We ran r2SCAN meta-GGA on Pd2La2O7 (space group Fd-3m) and found that its computed band gap is 0.80 eV.

Experiment gives P3N5 (amorphous) an optical gap of 5.1 eV (film, approximate value). When alpha-P3N5 (space group C2/c) is calculated with r2SCAN meta-GGA, the computed band gap is 4.15 eV.

In experiments on ZnCu2Sr2O2S2 (I4/mmm), the band gap is 2.7 eV. When ZnCu2Sr2O2S2 (space group I4/mmm) is calculated with r2SCAN meta-GGA, the computed band gap is 1.28 eV.

We ran r2SCAN+rVV10 on KAuTe (space group P63/mmc) and found that its computed band gap is 0.00 eV.